Ti [P6/mmm, No. 191] | LDA | V/N 15.8 Å3/atom [experiment: Ti (P63/mmc): volume = 17.66 Å³/atom (diffraction)]
ZrVC₂ [P4/mmm, No. 123] | PET-OMAD-S (machine-learned potential) | lowest optical phonon frequency at Γ (imaginary shown as negative) 228.9 1/cm
In₃Ga₂P₃As₂ [Imm2, No. 44], -0.75% (010) biaxial strain | LDA | m_e* 0.04 m0
W₂MoSe₉ [Cmmm, No. 65] | PET-OMAD-S (machine-learned potential) | lowest optical phonon frequency at Γ (imaginary shown as negative) -99.61 1/cm
CoNiSi₂ [Pmn2₁, No. 31] | r2SCAN | electronic density of states near the Fermi level (within about 0.2 eV) 0.308 states/eV per atom
SnSiO₄ [Cmmm, No. 65], +4.5% shear deformation between [010] and [100] | rigid-ion Morse (force field) | E_strain 6.742 meV/atom | tangential stress 4.764 GPa
Pd₅AlI₂, 2D form, uniaxial ΔL/L_0 = -1.5% along the in-plane direction orthogonal to a shortest lattice vector | PBEsol (remark: without LO-TO splitting) | highest-frequency Γ mode without LO–TO splitting 263 1/cm
sulvanite Cu3NbS4 [P-43m], +1% uniaxial strain along [001] | r2SCAN | lowest optical phonon frequency at Γ (imaginary shown as negative) 75.98 1/cm
RbLiTa₂O₆ [R32, No. 155], fixed KLiTa₂O₆ cell | PBE | calculated E_gap 2.49 eV
ScZrPt4 [F-43m], on the lattice of ScZrIr4 | r2SCAN | electronic density of states near the Fermi level (within about 0.2 eV) 0.652 states/eV per atom
KLaSn₂S₆ [P4/mmm, No. 123] | PET-OMat-S (machine-learned potential) | bulk modulus B 53 GPa
LiIn₃ [Pm3̄m, No. 221] | PW91 (remark: doubtful) | electronic density of states near the Fermi level (within about 0.2 eV) 0.485 states/eV per atom | Fermi velocity averaged over the Fermi surface 10.20 10⁵ m/s
B1 HfC, +1% (001) biaxial strain | PBE+SOC | electronic density of states near the Fermi level (within about 0.2 eV) 0.136 states/eV per atom
Hf₇CN₆ [R3̄m, No. 166] | vdW-DF (remark: doubtful: it includes the strain energy of another functional's geometry) | formation enthalpy -1.81 eV atom⁻¹
Ruddlesden-Popper Sr₃Mo₂O₇ | RPBE | electronic density of states near the Fermi level (within about 0.4 eV) 0.387 states/eV per atom
SnGeCO [P3m1, No. 156] | PW91 (remark: doubtful) | electronic density of states near the Fermi level (within about 0.2 eV) 0.068 states/eV per atom
PbCaTi2O6 [I-42m] | r2SCAN | D_calc 6.198 g/cm3 | avg. NN distance r_NN 2.079 Å | a 5.463 Å | c-axis lattice parameter 7.881 Å | mean bond length between the Ti site and its 6 nearest neighbours 1.965 Å
Ta₄NbC₅ [R3̄m, No. 166] | LDA | a 3.130 Å | c-axis lattice parameter 38.33 Å | D_calc 13.44 g/cm3 | avg. NN distance r_NN 2.210 Å | shortest bond length from C to its first coordination sphere 2.203 Å | maximum distance from C to its first-shell neighbors 2.221 Å
AgLiS [Cmcm], -1% biaxial strain in the (010) plane | HSE06@PBE | calculated E_gap 2.21 eV
TiMoCoAl [Pmmm, No. 47], +3% biaxial (010) strain at constant perpendicular cell length | EAM (force field) (remark: doubtful: it relaxed to a cell whose proportions differ from the given one's by over 8%) | E_strain 22.86 meV/atom | avg. in-plane stress (+ = tension) 7.291 GPa
PbBr2, sheet | BLYP | VBM depth below vacuum 6.74 eV
Sc₂InGaO₆ [R3, No. 146], [112̄0] axis strained uniaxially by -1.2% | PBEsol | E_strain 1.155 meV/atom | stress along the uniaxial loading direction (positive for tension) -2.506 GPa
GdCoNi₄ [Cmmm, No. 65], [100] axis strained uniaxially by +1.5% | PBEsol | V/N 13.2 Å3/atom
Mg4ZnO5 [Immm] | PBE+D3 | m_e* 0.33 m0